Computed values

Co<sub>2</sub>TeO<sub>3</sub>Cl<sub>2</sub> (P2<sub>1</sub>/m) by r2SCAN+rVV10 -> unit cell dimension a 5.058 Å, lattice constant b 6.660 Å, cell parameter along the c axis 8.050 Å, ρ<sub>calc</sub> 4.644 g cm⁻³, average nearest-neighbor distance ⟨d<sub>NN</sub>⟩ 2.047 Å, interaxial angle β in the conventional cell 106.1 ° [lab value: a = 5.047, b = 6.633, c = 8.345 Å (single crystal, single-crystal diffraction, on the paper's own axes)]